We ran MACE-MPA-0 (machine-learned potential) on HfZr2TiO8 in C222, #21 (-3% strain applied along the [100] axis) and found that its volume is 13.9 Å³ per atom.

We ran PBEsol on Hg3Sb in Pmmm, #47 and found that its volume is 25.2 Å³ per atom.

When ZrCuPb2 in P4/nmm, #129 is calculated with PBEsol, the volume is 21.1 Å³ per atom.

When In4NPAs2 in R3m, #160 (-1.5% strain applied along the [0001] axis) is calculated with PBE, the volume is 25.1 Å³ per atom.

When CuAu-type GaInAs2 (biaxially strained by +1% in the (001) plane) is calculated with PBEsol, the volume is 25.6 Å³ per atom.

When Cr2O3 in R-3c (-2% biaxial strain in the (0001) plane) is calculated with rigid-ion Morse (force field), the volume is 9.6 Å³ per atom. Experiment gives unstrained Cr2O3 (R-3c) a volume of 9.64 Å³/atom (diffraction).

When RhIr3O8 in P2/m, #10 is calculated with MACE-MPA-0 (machine-learned potential), the volume is 11.1 Å³ per atom.

When InScZnO4 in R3m, #160 (+2% strain applied along the [11-20] axis) is calculated with LDA, the volume is 12.3 Å³ per atom.